Computed values

mBJ gives CaO a calculated minimum direct band gap of 5.573 eV. When it is measured, the smallest direct gap is 6.88 eV (NaCl type, single crystal, 2 K, direct gap at X point).

GW (G0W0 from r2SCAN) gives BaSr3Mg2As4 (Cm) a calculated minimum direct band gap of 1.828 eV.

DD-RSH-CAM gives BS (No. 42) (keeping the BSe lattice) a calculated minimum direct band gap of 4.257 eV.

r2SCAN gives KScGeBr$_{3}$Cl$_{3}$ (No. 1) a calculated minimum direct band gap of 3.189 eV.

r2SCAN-L predicts that scheelite-type LuVO4 (I41/a) (+2.4% biaxial strain in the (110) plane, other dimensions held) has a calculated minimum direct band gap of 2.522 eV. In experiments on unstrained LuVO4 (I41/amd), the band gap is 3.87 eV (luminescence excitation spectra).

HSE06 gives YAgSSe (No. 35) (uniaxial strain ε = +1.5% along [010]) a calculated minimum direct band gap of 1.837 eV.

MN12-SX predicts that Cs$_{2}$MgCl$_{4}$ (No. 139) (keeping the Cs$_{2}$CdCl$_{4}$ lattice) has a calculated minimum direct band gap of 5.332 eV.

HSE06 gives GaAlN$_{2}$ (No. 10) a calculated minimum direct band gap of 3.845 eV.

BLYP+U predicts that Zn$_{2}$GaAl$_{3}$O$_{8}$ (No. 166) ((0001) biaxial strain, ε = -1.2%) has a calculated minimum direct band gap of 4.224 eV.

HSE06 predicts that HfTiO4 (I41md) has a calculated minimum direct band gap of 4.230 eV.

B3LYP predicts that SeOF$_{2}$ (No. 1) has a calculated minimum direct band gap of 5.497 eV.

HSE06 predicts that NaLi$_{2}$P (No. 225) has a calculated minimum direct band gap of 3.259 eV.